Computed values

DFT-r2SCAN predicts that cubic InN (remark: without LO-TO splitting) has a highest Γ-point phonon frequency of 457 1/cm. In experiments on InN (F-43m), the highest zone-centre phonon is 457 cm⁻¹ (film, Raman scattering).

revPBE gives matlockite-type CaClF ((100)-plane biaxial strain: +3.6%) (remark: doubtful) a reciprocal of the direction-averaged inverse hole effective mass of 6.245 mₑ.

PET-OMat-S (machine-learned potential) gives Hf2MoN6Zr3 [Cm] ((100)-plane biaxial strain: -2.25%) an elastic strain energy of 18.03 meV/atom and a ⟨σ_∥⟩ (tension positive) of -11.55 GPa.

SCAN gives Al4SbAs3 [P-43m] a min. optical phonon freq. at Γ (imag. as negative) of 91.90 1/cm.

r2SCAN+SOC predicts that HfN4Zr3 [Pm-3m] (remark: doubtful: it includes the strain energy of another functional's geometry) has a formation energy from the elements of -1.92 eV atom⁻¹.

vdW-DF-cx gives In3Li5O4 [P2] (remark: doubtful: it includes the strain energy of another functional's geometry) a formation energy from the elements of -1.34 eV atom⁻¹.

optB88-vdW gives B2SiV5 T2 phase (uniaxial strain ε = +1.2% along [100]) a theoretical electronic band gap of 0.00 eV.

DFT-HSE06 gives CdTe2Zn [R3m] ((0001)-plane biaxial strain: +2.25%) (remark: doubtful: the step to a band edge, which was taken from another method's bands, may not hold here) a theoretical electronic band gap of 1.37 eV.

PBE+D3(BJ) gives MgZnCl4 [P2/m] a V/N of 21.6 A^3/atom.

DFT-PBE predicts that a freestanding sheet of MoNbSe4 (biaxial strain ε_∥ = -1.6%) has a work function of 5.42 eV.

DFT-PBE predicts that cubic perovskite O3PbSn (at 9 gigapascals) has a theoretical electronic band gap of 2.17 eV. In the lab, O3PbSn (Fd-3m) at ambient pressure shows a band gap of 2.8 eV (powder, UV-vis diffuse reflectance).

Stillinger-Weber (force field) predicts that Cd4S2SeTe [P1] has a G_Hill of 31.16 GPa, a Young's modulus E in the Hill approximation of 78.30 GPa, a highest Γ-point phonon frequency of the simulation cell of 357.7 1/cm, an energy per atom referenced to the Pm-ordered phase with 46% unlike pairs of 3.479 meV/atom, a ν (Hill average) of 0.256 and a speed of sound (longitudinal, polycrystalline) of 4.193 km/s.

RPBE gives AlN [P63/mmc] (initial symmetry P63/mmc) a V/N of 9.1 A^3/atom. In the lab, AlN (P63mc) shows a volume of 10.43 Å³/atom (diffraction).

MACE-MPA-0 (machine-learned potential) predicts that AuGa2Sc [Fm-3m] (remark: without LO-TO splitting) has a highest Γ-point phonon frequency of 173 1/cm.

rev-vdW-DF2 gives MgSSnTe [R3m] ((0001)-plane biaxial strain: -0.5%) a V/N of 25.4 A^3/atom.

EAM (force field) gives Al6Ni [R-3m] ((0001)-plane biaxial strain: -3.6%) an elastic strain energy of 22.01 meV/atom and a ⟨σ_∥⟩ (tension positive) of -7.387 GPa.

optB88-vdW gives Ge4Si7Sn3 [Cm] ((010)-plane biaxial strain: +1.2%) an elastic strain energy of 3.140 meV/atom and a ⟨σ_∥⟩ (tension positive) of 1.677 GPa.

DFT-HSE06 gives BiSbSe3 [R3m] a theoretical direct band gap of 0.507 eV.

DFT-PBEsol predicts that AsIn2P [P-4m2] (remark: without LO-TO splitting) has a highest Γ-point phonon frequency of 296 1/cm.

optB88-vdW predicts that CdI2-type I2Mg ((0001)-plane biaxial strain: -1.6%) has an elastic strain energy of 3.221 meV/atom and a ⟨σ_∥⟩ (tension positive) of -0.971 GPa.

MACE-MPA-0 (machine-learned potential) gives ZnSiN2 [P3m1] (+1.5% biaxial strain in the (0001) plane) a V/N of 11.1 A^3/atom.

PBE+D3(BJ) predicts that a freestanding sheet of GeSb4Se8Sn (remark: doubtful) has an E_vac − E_VBM of 5.46 eV.

PET-OMat-S+D3(BJ) (machine-learned potential) gives Al3Ga3O12W [R3] (at 3 gigapascals) a V/N of 9.6 A^3/atom.

DFT-PBEsol gives CdPb2 [I4/mmm] a density ρ of 10.68 g cm⁻³, a mean distance to the closest neighbouring atom of 3.226 Å, a length of lattice vector a of 3.518 Å, a lattice parameter c of 13.23 Å and a mean distance d_avg of the 10 nearest atoms from the Cd site of 3.284 Å.

DFT-PBE gives CdS [P63mc] a V/N of 26.0 A^3/atom. When CdS (F-43m) is measured, the volume is 24.81 Å³/atom (diffraction).

rev-vdW-DF2 gives CdSiSb2 [P4/mmm] (on the lattice of CuSiSb2) (remark: doubtful) a ⟨v_F⟩ of 10.40 10⁵ m/s.

MACE-MPA-0 (machine-learned potential) predicts that SiGeO4 [Cmmm] has a V/N of 8.9 A^3/atom.

TPSS gives HgMgSeTe [R3m] an electron band mass of 0.05 mₑ.

DFT-r2SCAN predicts that CoMnNi [P3m1] (remark: doubtful) has a magnetization M of 1.80 μB per atom.

DFT-PBEsol predicts that HfZrO4 [Cmmm] (at 12 GPa) has a length of lattice vector a of 6.694 Å, a unit-cell parameter b of 6.704 Å, a lattice parameter c of 3.189 Å, a density ρ of 7.744 g cm⁻³, a mean distance to the closest neighbouring atom of 2.043 Å and a minimum first-shell distance around O of 2.032 Å.

DFT-HSE06 gives FeSi [P63/mmc] (relaxed from the NiAs structure type) (remark: doubtful) a largest single-site spin moment (m_max) of 2.154 μ_B.

DFT-PBEsol gives BiFeO6PbTi [Imm2] a V/N of 13.1 A^3/atom.